| Formula | Space group | System | Theory | Remark | Result | experiment |
|---|---|---|---|---|---|---|
| orthorhombic Ta2Nb2AsN3 | Pmm2, #25 | -1.6% biaxial strain in the (001) plane | HSE06 hybrid DFT | - | theoretical direct gap Eg,dir 0.807 eV; strain energy 12.86 meV per atom; avg. in-plane stress (+ = tension) -10.76 GPa | - |
| hexagonal HfSiC2 | P63mc, #186 | - | GLLB-SC | - | directional harmonic mean hole mass ⟨1/mh*⟩⁻¹ 0.628 m_e | - |
| tetragonal Hf5Mg | P4/mmm, #123 | - | HSE06 hybrid DFT | - | theoretical electronic band gap 0.0 eV | - |
| MgZnTe2 | P-4m2 | - | SCAN | doubtful: it includes the strain energy of another functional's geometry | ΔE_mix vs. F-43m ZnTe and F-43m MgTe 20.98 meV per atom | - |
| cubic Pb3SnO | Pm-3m, #221 | - | DFT (PBEsol) | - | theoretical electronic band gap 0.0 eV | - |
| triclinic Ag2ZnSnS3Se | P1, #1 | - | WC | - | theoretical electronic band gap 0.3 eV | - |
| hcp Ti | - | -1.6% uniaxial strain along [1-100] | r2SCAN meta-GGA | - | theoretical electronic band gap 0.0 eV | unstrained Ti (P63/mmc): band gap = 0 eV (a metal, no gap) |
| TaGa | Cmcm | - | MACE-MPA-0 (machine-learned potential) | without LO-TO splitting | highest Γ-point phonon frequency 274 cm⁻¹ | - |
| hexagonal V2CN | P-6m2, #187 | - | DFT (PBEsol) | - | density of electronic states g(E) within roughly 0.2 eV on either side of the Fermi level 0.546 states/eV per atom; average Fermi velocity 4.201 10⁵ m/s; GH 107.4 GPa; Hill Young's modulus EH 284.9 GPa; ν_VRH 0.326; longitudinal sound speed in the polycrystalline material 8.863 km s⁻¹ | - |
| tetragonal CaGaAlS4 | P4/nbm, #125 | on the lattice of SrGaAlS4 | HSE06 hybrid DFT | - | theoretical electronic band gap 3.6 eV | - |
| trigonal Al3PAsSb | P3m1, #156 | - | DFT (PBEsol) | - | S-wave velocity of the polycrystalline material 3.201 km s⁻¹; Debye characteristic temperature from elastic data 367.6 K | - |
| InScO3 | R3c | - | DFT (PBEsol) | - | V/N 12 Å³/atom | - |
| rhombohedral Sr2AsI | R-3m, #166 | +3% uniaxial strain along [1-100] | DFT (PBEsol) | - | V/N 35 Å³/atom | - |
| tetragonal TiCu4Al3 | P4/mmm, #123 | - | HSE06 hybrid DFT | - | formation energy per atom -0.2 eV per atom | - |
| tetragonal BaZn3Ga | I4mm, #107 | - | r2SCAN+SOC | - | density of electronic states g(E) within roughly 0.2 eV on either side of the Fermi level 0.536 states/eV per atom | - |
| rhombohedral SrCdSn2O6 | R3, #146 | - | DFT (PBEsol) | - | bulk modulus B0 127 GPa | - |
| tetragonal ordered Hf0.5Zr0.5SnSe4 | I-4m2, #119 | on the lattice of HfZrSn2S8 | HSE06 hybrid DFT | - | theoretical electronic band gap 1.6 eV | - |
| orthorhombic ordered Mg0.8Hg0.2Se0.2Te0.8 | Imm2, #44 | - | HSE06 hybrid DFT | - | theoretical density 4.513 g/cm3; mean distance to the closest neighbouring atom 2.719 angstrom; lattice parameter a 4.533 angstrom; unit-cell parameter b 22.64 angstrom; lattice parameter c 6.363 angstrom; average distance from Mg to its 4 nearest neighbors 2.766 angstrom | - |
| tetragonal MoCo | P4/mmm, #123 | - | PBEsol+DMFT | - | largest long-lived d-shell local moment in the paramagnetic state 0.162 μB; largest instantaneous d-shell moment m_inst 1.748 μB; ratio of the quasiparticle effective mass to the band mass 1.333 | - |
| trigonal Hf3C2 | P-3m1, #164 | on the lattice of Sc3C2 | r2SCAN meta-GGA | - | mean distance to the closest neighbouring atom 2.289 angstrom; avg. 1NN shell distance (Hf site) 2.336 angstrom | - |
| tetragonal V2Ir3Sn | P4/mmm, #123 | - | HSE06 hybrid DFT | doubtful: the cell is unstable against strain in DFT | GH 38.39 GPa; Hill Young's modulus EH 109.8 GPa; elastic stiffness c11 438.4 GPa; elastic stiffness c12 182.3 GPa; elastic stiffness c13 180.8 GPa; elastic stiffness c33 404.8 GPa | - |
| rhombohedral Sc3O | R-3c, #167 | - | AM05 | - | theoretical electronic band gap 0.0 eV | - |
| orthorhombic Sr3PbSe4 | Pmmm, #47 | - | QSGW | - | theoretical electronic band gap 3.3 eV | - |
| SnSiS2Se2 | C2 | - | r2SCAN meta-GGA | - | S-wave velocity of the polycrystalline material 1.859 km s⁻¹; Debye characteristic temperature from elastic data 203.2 K | - |
| trigonal KLi2LaP2 | P-3m1, #164 | - | DFT-LDA | without LO-TO splitting | highest Γ-point phonon frequency 413 cm⁻¹ | - |
| orthorhombic InNbO4 | Pnc2, #30 | - | WC | doubtful: it includes the strain energy of another functional's geometry | formation energy per atom -2.3 eV per atom | - |
| orthorhombic In4NP2As | Amm2, #38 | - | GFN1-xTB (tight binding) | without LO-TO splitting | highest Γ-point phonon frequency 371 cm⁻¹ | - |
| tetragonal PbGaAlSe4 | P4/nbm, #125 | - | B3LYP | - | elastic stiffness c44 15.52 GPa; ν_VRH 0.294; longitudinal sound speed in the polycrystalline material 3.074 km s⁻¹; S-wave velocity of the polycrystalline material 1.660 km s⁻¹; Debye characteristic temperature from elastic data 180.4 K | - |
| rhombohedral Na3HgF6 | R3, #146 | - | r2SCAN meta-GGA | - | lattice parameter a 5.731 angstrom; lattice parameter c 15.04 angstrom; theoretical density 4.466 g/cm3; mean distance to the closest neighbouring atom 2.207 angstrom; shortest bond length from F to its first coordination sphere 2.178 angstrom; longest center-to-vertex distance in the F coordination polyhedron 2.377 angstrom | - |
| NiAg4Al5 | P4/mmm | - | DFT (PBEsol) | - | V/N 15 Å³/atom | - |
| monoclinic ordered In0.625Al0.375Sb | Cm, #8 | - | HSE06 hybrid DFT | without LO-TO splitting | highest Γ-point phonon frequency 313 cm⁻¹ | - |
| monoclinic ordered Hf0.5Ti0.5Si2 | C2/m, #12 | - | HISS | - | V/N 15 Å³/atom | - |